Calculated properties

Calculations on C6H8N4 (Pna21) with a learned potential, on slabs that it relaxed and DFT didn't yield a mean surface energy of the equilibrium shape, from slabs that a learned potential relaxed and DFT didn't of 0.20 J/m², a share of the equilibrium shape on its main form of face, from slabs that a learned potential relaxed and DFT didn't of 27 %, a flatness of the equilibrium shape, from slabs that a learned potential relaxed and DFT didn't of 1.23, an elongation of the equilibrium shape, from slabs that a learned potential relaxed and DFT didn't of 1.472 and a sphericity of the equilibrium shape, from slabs that a learned potential relaxed and DFT didn't of 0.91.
Experimentally, Ba2ZnTeO6 (12-layer polytype, R-3m) has a band gap of 3.52 eV (powder, UV-visible absorption). With HSE06, we obtain for Ba2ZnTeO6 (Fm-3m) a theoretical band gap of 2.62 eV.
With HSE06, we obtain for Cu2ZnSnTe2Se2 (C2) a theoretical least direct gap of 0.61 eV and a theoretical band gap with spin-orbit coupling of 0.43 eV.
With r²SCAN+rVV10, we obtain for Ba3In2Sn3 (Cmcm) a shear modulus of 19 GPa and a Young's modulus of 47 GPa.
Calculations on a (110) slab of lanthanum tin oxide (La3SnO2) (I4/mmm) with r2SCAN yield a work function of 2.04 eV.
With r2SCAN, we obtain for B at an interstitial site (B_i) in hafnium zinc nitride (Hf3Zn3N) (Fd-3m) a binding energy of one added B atom of 0.64 eV, a volume that one added B atom takes up of 7.5 Å³ and a change of the cell's net moment with one B atom added of 0.00 μB.
Calculations on a neutral Cu-site vacancy (VCu) in potassium copper telluride (KCuTe) (P4/nmm) with r²SCAN+rVV10 yield a change of the net moment by a vacancy of 0.00 μB.
With r²SCAN+rVV10, we obtain for orthorhombic Bi2MoO6 a shear modulus of 51 GPa and a Young's modulus of 118 GPa.
Calculations on the (01-12) surface of ScInF6 (R-3) with r2SCAN yield an ionization potential of 9.95 eV.
With r2SCAN, we obtain for a (111) slab of titanium telluride (TiTe4) (P4/mcc) a work function of 4.73 eV.
With HSE06, we obtain for MgCdZn2Se4 (I-42m) a theoretical least direct gap of 2.43 eV.
Calculations on yttrium copper silicide (YCu2Si2) (I4/mmm) with r2SCAN yield a root-mean-square Fermi velocity of 7.88 10⁵ m/s, a plasma frequency along a of 5.02 eV, a plasma frequency along b of 5.02 eV and a plasma frequency along c of 4.89 eV.
Calculations on Nb4WSe10 (Cmcm) with r²SCAN+rVV10 yield a volume of 21.8 Å³ per atom.
Calculations on titanium tin oxide (Ti3Sn7O20) (Cmmm) with r2SCAN yield a volume of 11.6 Å³ per atom.
With HSEsol, we obtain for cesium calcium palladium iodide (Cs7CaPd4I24) (Cm) a theoretical band gap of 0.00 eV.
With r²SCAN+rVV10, we obtain for a (10-15) slab of scandium bismuth telluride (Sc4Bi3Te) (P63/mmc) a surface energy of 1.04 J/m².
Measurements on La2Sn2O7 (Fd-3m) find a bulk modulus of 188.9 GPa (powder, ultrasonic resonance). With r²SCAN+rVV10, we obtain for lanthanum tin oxide (La2Sn2O7) (C2/m) a bulk modulus of 85 GPa.
With r2SCAN, we obtain for cesium copper niobium sulfide (Cs2CuNbS4) (Fddd) a density of 3.64 g/cm³, an energy above competing phases of -24 meV/atom and a cohesive energy of 4.23 eV/atom.
Calculations on MgBe7Ge8As4P12 (P1) with r²SCANh yield a formation energy of -0.31 eV per atom.
Calculations on the (011) surface of SmNbN2 (Pnma) with r2SCAN yield a surface energy of 1.76 J/m².
With r²SCAN+rVV10, we obtain for ordered Mg0.2Hg0.8Te (I-4m2) a formation energy of -0.33 eV per atom.
Calculations on ordered GaAs0.25P0.75 (Amm2) with r²SCAN+rVV10 yield a volume of 20.7 Å³ per atom.
With r2SCAN, we obtain for intermetallic Nb5In2 (C2/m) an elongation of the equilibrium shape of 1.01, a flatness of the equilibrium shape of 1.04, a share of the equilibrium shape on its main form of face of 32 %, a mean surface energy of the equilibrium shape of 1.90 J/m², a formation energy of a 5 nm particle of 0.255 eV per atom and a sphericity of the equilibrium shape of 0.94.
With G0W0 from r²SCAN, we obtain for intermetallic La4Pt3Ga (Pmm2) (start: r²SCAN) a quasiparticle weight Z at the Fermi level by G0W0 from r2SCAN of 0.71, a narrowing of the bands at the Fermi level by G0W0 from r2SCAN of -6 % and an occupied bandwidth by G0W0 from r2SCAN of 7.25 eV.